Simulation summary

## KLaO2 (P63/mmc)
HISS+SOC results
calculated direct band gap: 5.888 eV

## rhombohedral Sc2SbAsO6 (R3m), (10-10) biaxial strain, ε = +0.8%
HSE06 results
calculated direct band gap: 5.248 eV
energy difference ΔE with respect to the unstrained lattice: 0.763 meV atom⁻¹
mean biaxial stress (tension positive): 1.037 GPa

## TiSnS2Se2 (P-3m1)
HSE06+D3(BJ) results
calculated direct band gap: 0.651 eV
harmonic mean of the directional hole effective masses: 0.460 m₀
Voigt–Reuss–Hill shear modulus: 28.16 GPa
Young's modulus E in the Hill approximation: 69.94 GPa
elastic stiffness constant C11: 143.0 GPa
elastic stiffness constant C12: 33.43 GPa

## monoclinic Li5CuO4 (C2/m)
sX-LDA results
calculated direct band gap: 3.365 eV

## orthorhombic CdHg2Se2Te (Cmc21)
HSE06 results
calculated direct band gap: 0.459 eV

## SrIn2I4 (C2/m), -1.6% biaxial strain in the (010) plane
r2SCAN50 results
calculated direct band gap: 4.991 eV

## MgHgI2 (P63/mmc)
WC results
calculated direct band gap: 3.140 eV

## Sb2Se3 (P-1)
r2SCAN+D3(BJ) results
calculated direct band gap: 1.471 eV
lab value: Sb2Se3 (Pnma): smallest direct gap 1.22 eV

## rhombohedral PbBi2SnO6 (R3)
B1WC results
calculated direct band gap: 3.428 eV

## cubic K2LiGaF6 (Fm-3m)
revTPSS results
calculated direct band gap: 6.777 eV

## TiSiO4 (Pnc2)
HSE06 results
calculated direct band gap: 4.490 eV
harmonic mean of the directional hole effective masses: 1.391 m₀
Voigt–Reuss–Hill shear modulus: 131.8 GPa
Young's modulus E in the Hill approximation: 342.2 GPa
Poisson's ratio (Hill): 0.298
polycrystalline longitudinal elastic wave velocity vl: 10.21 km/s

## rhombohedral MgSiO3 (magnesium metasilicate) (R32)
MS0 results
calculated direct band gap: 6.277 eV
lab value: MgSiO3 (enstatite, Pbca): band gap 8.8 eV (300 K, normal-incidence specular reflectance)

## rhombohedral BiTlSe3 (R3m), at the lattice parameters of BiInSe3
TASK results
calculated direct band gap: 1.285 eV

## rhombohedral LuScB2O6 (R-3), +1% [0001] uniaxial strain
CAM-B3LYP results
calculated direct band gap: 9.938 eV
energy difference ΔE with respect to the unstrained lattice: 0.488 meV atom⁻¹
σ_uniaxial (tensile > 0): 1.468 GPa

## orthorhombic ZnSiO3 (zinc metasilicate) (Amm2)
PBE0+SOC results
calculated direct band gap: 5.618 eV
Voigt–Reuss–Hill shear modulus: 47.57 GPa
Young's modulus E in the Hill approximation: 124.9 GPa
Poisson's ratio (Hill): 0.313
polycrystalline longitudinal elastic wave velocity vl: 6.972 km/s
polycrystalline shear wave velocity: 3.636 km/s

## trigonal CsNaAsH (P3m1)
HSE06 results
calculated direct band gap: 1.777 eV

## rhombohedral Sr3La4O9 (R32), at the lattice parameters of Ba3La4O9
r2SCAN+D4 results
calculated direct band gap: 3.411 eV

## monoclinic BiSI (bismuth sulfoiodide) (C2/m)
HSE06+D3(BJ) results
calculated direct band gap: 2.162 eV
lab value: BiSI (Pnma): smallest direct gap 1.63 eV (room-temperature photoluminescence peak)

## Cs2GeClBr5 (I4mm)
HSE06 results
calculated direct band gap: 2.266 eV

## orthorhombic Cd2HgSe3 (Cmc21)
HSE06 results
calculated direct band gap: 1.009 eV

## rhombohedral InAl3AsP3 (R3m)
PBEsol results
calculated direct band gap: 1.772 eV

## cubic Na3TeF (Pm-3m)
GW (G0W0 from LDA) results
calculated direct band gap: 4.097 eV

## SrSn5Te6 (C2/m)
HISS+SOC results
calculated direct band gap: 0.606 eV

## tetragonal K2MgSiS4 (I-42m)
DD-PBE0 results
calculated direct band gap: 5.754 eV

## InAl3As2Sb2 (R3m)
HSE06 results
calculated direct band gap: 1.090 eV

## orthorhombic H5NBr2 (Imm2), at the lattice parameters of H5NCl2
DD-PBE0 results
calculated direct band gap: 7.450 eV

## monoclinic Hf2HgI2Br2 (C2/m)
HSE06 results
remark: doubtful: it relaxed to a cell whose proportions differ from the given one's by over 8%
calculated direct band gap: 1.377 eV
harmonic mean of the directional hole effective masses: 1.032 m₀

## Si2CGe (I-42d)
HSE06 results
calculated direct band gap: 1.170 eV

## orthorhombic MgLuNO (Pmma)
PBEsol results
calculated direct band gap: 1.182 eV

## trigonal Al6P5Sb (P3m1)
HSE06 results
calculated direct band gap: 1.079 eV

## monoclinic Mg2OS (Cm)
evGW0@r2SCAN results
calculated direct band gap: 4.458 eV

## tetragonal CsBaAs (P4/nmm), at the lattice parameters of CsBaP
r2SCAN+D3(BJ) results
calculated direct band gap: 1.227 eV